First-principles data

formula	space group	system	expt.	theory	remark	result
tetragonal BaSrZr₂O₆	P4/mmm, #123	-	-	HSE06 hybrid DFT	-	theoretical minimum direct band gap 5.132 eV
rock-salt gallium monoarsenide	-	-	GaAs (F-43m): highest zone-centre phonon 268.2 cm⁻¹ (far-infrared ellipsometry)	DFT-LDA	without LO-TO splitting	highest phonon wavenumber at q = 0 (without LO–TO splitting) 128 cm⁻¹
CrTiHfN3	P3m1	-	-	RPBE	-	magnetic moment per atom 0.34 Bohr magnetons per atom
hexagonal Ru₄CuAl₅	P6̄m2, #187	-	-	DFT (PBE)	-	N(E) within ~0.2 eV of E_F 0.493 states/eV per atom
trigonal ScGaAl₂N₄	P3m1, #156	-	-	DFT (PBEsol)	-	mass per unit volume 4.021 g/cm3; mean nearest-neighbour distance 1.926 Å; a-axis lattice constant 3.215 Å; c-axis lattice parameter 20.72 Å; average of the 4 shortest interatomic distances from the Sc site 2.035 Å
CaHfRu4Ge4	C2/m	+3.6% shear strain between [001] and [010]	-	DFT (PBE)	-	N(E) within ~0.2 eV of E_F 0.543 states/eV per atom; strain energy E_s 5.433 meV/atom; shear component of the stress tensor 2.749 GPa
rutile-type calcium dibromide	P4₂/mnm, #136	-1% [110] uniaxial strain	-	rSCAN	-	hole effective mass (harmonic mean over directions) 1.577 m_e
2H-WS2	P63/mmc	-2.25% uniaxial strain along [11-20], other dimensions held	WS2 (P63/mmc): smallest direct gap 1.97 eV (roughly, as the A exciton's energy, at an unstated temperature, by spectroscopic ellipsometry, on exfoliated multilayer flakes)	rVV10	-	theoretical minimum direct band gap 1.834 eV